Calculated properties

MgLaPd₂Ge₂ (P-3m1) / DFT-PBEsol / volume 19.0 Å³/atom
Li₃PSe₄ (I-42m) / DFT-HSE06 / volume 22.9 Å³/atom
CdTe (P4₂/mnm) / PET-MAD-S 1.6 (machine-learned potential) / volume 37.0 Å³/atom; vs lab value: CdTe (F-43m): volume = 34.01 Å³/atom (diffraction)
ScInAl (P-6m2) / PET-OMat-S (machine-learned potential) / volume 20.7 Å³/atom
YB₄ (P4/mbm) / SevenNet-l3i5 (machine-learned potential) / volume 10.2 Å³/atom; vs lab value: volume = 10.16 Å³/atom (diffraction)
Mg3CuAl3Ge2 (P-62m) / r2SCAN+SOC / volume 17.2 Å³/atom
Au₈Al (I4/mmm) / EAM (force field) / volume 17.0 Å³/atom
SrP₂ (P2₁/c) / DFT-r2SCAN / volume 24.5 Å³/atom
Cs₂RuO₂Cl₄ (I4/mmm) / DFT-r2SCAN / volume 29.3 Å³/atom
ordered Mg₀.₆Zn₀.₄S₀.₂Te₀.₈ (Cm) / PET-MAD-S 1.6+D3(BJ) (machine-learned potential) / volume 28.9 Å³/atom
PdF₄ (Fdd2) / DFT-PBEsol / volume 12.8 Å³/atom; vs lab value: volume = 12.57 Å³/atom (diffraction)
Zr₅NbFe₃Zn₃ (Cmm2) / DFT-PBEsol / volume 16.3 Å³/atom
Sn₄S₇O (R3m) / DFT-HSE06 / volume 22.3 Å³/atom
Sc₂C₃N₆ (R32) / DFT-HSE06 / volume 13.7 Å³/atom
Al2Si2O7 (P21/c) / DFT-r2SCAN / volume 10.4 Å³/atom
TaPt₃Ni (C2/c) / SevenNet-0 (machine-learned potential) / volume 15.2 Å³/atom
Mg2Cu3P (P63/mmc) / DFT-PBEsol / volume 13.7 Å³/atom
Sr₂Au₃Ag (Cm) / DFT-r2SCAN / volume 24.8 Å³/atom
TiTaCo6 (Pmm2) / EAM (force field) (remark: doubtful: it relaxed to a cell whose proportions differ from the given one's by over 8%) / volume 12.4 Å³/atom
ordered Ba₃Si₀.₅Ge₀.₅O (I-42m) / DFT-HSE06 / volume 30.8 Å³/atom
MgTaRh2 (I4/mmm) / DFT-PBEsol / volume 15.0 Å³/atom
MgY₃Pd₂CuAl₂ (Amm2) / DFT-PBEsol / volume 19.6 Å³/atom
Mg2SeS (P-4m2) / SCAN / volume 24.3 Å³/atom
CaMg₂Y₃ (P4/mmm) / DFT-PBEsol / volume 29.4 Å³/atom
Sc₈Ta (I4/mmm) / PET-MAD-S 1.6 (machine-learned potential) / volume 24.0 Å³/atom
B2 RhAl / rVV10 / volume 13.8 Å³/atom
LuAuSi (P-6m2) / DFT-PBEsol / volume 18.5 Å³/atom; vs lab value: volume = 18.79 Å³/atom (diffraction)
Ru₂CoNi₂Al₅ (P4mm) / DFT-r2SCAN / volume 12.3 Å³/atom
YIn₃Ir₄O₁₄ (R-3m) / SevenNet-l3i5 (machine-learned potential) / volume 11.9 Å³/atom
LaPt₄Al₃ (C2/m) / DFT-r2SCAN / volume 17.7 Å³/atom
Mg₂AgInS₄ (Cm) / PET-OMat-S (machine-learned potential) / volume 24.1 Å³/atom
ordered Sn₀.₅Ge₀.₅S₀.₅Se₁.₅ (P2₁/m) / r2SCAN+D3(BJ)-ATM / volume 24.2 Å³/atom